## intermetallic TaPt2 (Immm), neutral Va_Pt defect, 27-atom cell
WC results
density of states within about 0.4 eV of the Fermi energy: 0.551 states/eV per atom

## montroydite (HgO), Co_Hg defect, 1 in 16
rVV10 results
total spin moment per cell: 3 μ_B
maximum local spin moment: 2.334 μ_B

## intermetallic MgGa2 (110) (I4/mmm), 6.4 Å film
r2SCAN meta-GGA results
surface energy γ: 0.56 J/m^2

## BaMg2Sb2 (C2/c), Se substituting for Sb, 1 in 16
HSE06 hybrid DFT results
remark: doubtful: it includes the strain energy of another functional's geometry
substitutional energy: -0.39 eV

## PoSbBr (P3m1), 2D sheet, 1 layer
rVV10 results
hole effective mass (harmonic mean over directions): 0.859 m_0

## intermetallic Fe2PdNi (I4/mmm)
MACE-MPA-0 (machine-learned potential) results
average volume per atom: 12.7 Å^3/atom

## AuCoS2 (gold cobalt sulfide) (P6_3/mmc), Pb_Co defect, 1 in 8
HSE06 hybrid DFT results
substitutional energy: 3.49 eV

## Li3PO4 (I-42m)
DFT-LDA results
average volume per atom: 9.3 Å^3/atom
expt.: Li3PO4 (Pnma): volume 9.83 Å³/atom (diffraction)

## Zr3TaC2N2 (R-3m)
DFT (PBEsol) results
lowest ω_opt(Γ) (< 0 if imaginary): 115.8 cm⁻¹

## K2RuCl4Br2 (I4/mmm)
TM results
density of states within about 0.2 eV of the Fermi energy: 0.532 states/eV per atom
electron spin polarization in an energy window around E_F: -99.99 %
maximum local spin moment: 1.431 μ_B

## AgSnGeSe4 (C2)
HSE06 hybrid DFT results
density of states within about 0.4 eV of the Fermi energy: 0.355 states/eV per atom

## NbTi3O8 (niobium titanium oxide) (Pmm2)
HSEsol results
density of states within about 0.4 eV of the Fermi energy: 0.274 states/eV per atom

## Ge2Si (P31m)
HSE12s results
calculated largest energy gap near the Fermi level: 0.850 eV
calculated highest occupied to lowest unoccupied eigenvalue gap: 0.850 eV

## MgBeSe2 (magnesium beryllium selenide) (P3m1), (11-20) slab, 11.6 Å film
r2SCAN meta-GGA results
valence band maximum below the vacuum level: 6.05 eV

## Rb2MgCl2I2 (I4/mmm)
r2SCAN meta-GGA results
enthalpy of formation: -1.98 eV atom⁻¹

## NaGdSe2 (R-3m), (11-20) surface, 4.1 Å film
HSE06 hybrid DFT results
calculated electronic band gap: 3.41 eV

## TiPt8 (I4/mmm)
r2SCAN+SOC results
density of states within about 0.4 eV of the Fermi energy: 0.815 states/eV per atom

## intermetallic Ba4Al (I4/m)
HSE12s results
average volume per atom: 53.2 Å^3/atom

## BaZnO2 (barium zinc oxide) (Pnma), (100) slab, 6.0 Å film
PBEsol+D3(BJ) results
valence band maximum below the vacuum level: 2.71 eV

## AgCuIn2Te3S (Cm)
r2SCANh results
remark: doubtful: it includes the strain energy of another functional's geometry
E_mix (ref. AgCuIn2S4 and AgCuIn2Te4, both I-42m): 19.38 meV per atom

## Ta3MoN2 (tantalum molybdenum nitride) (P3m1)
PBEsol+DMFT results
largest paramagnetic-state d-shell local moment at long times: 0.142 μ_B
maximum short-time (τ = 0) d-shell moment: 1.777 μ_B

## ordered SrMg0.25Zn0.75 (Pmm2), neutral Mg_Sr defect (next to 7 Zn), 32-atom cell
r2SCAN meta-GGA results
density of states within about 0.4 eV of the Fermi energy: 0.806 states/eV per atom

## intermetallic NbW4Mo (P3m1)
PET-OMAD-S (machine-learned potential) results
polycrystalline shear modulus in the Voigt-Reuss-Hill approximation: 101.2 GPa
Hill Young's modulus E_H: 269.4 GPa
C11: 398.3 GPa
C12: 197.2 GPa
C13: 200.7 GPa
C33: 394.0 GPa

## Th2Pd2In (P4/mbm), (100) surface, 15.6 Å film
DFT (PBEsol) results
density of states within about 0.2 eV of the Fermi energy: 0.843 states/eV per atom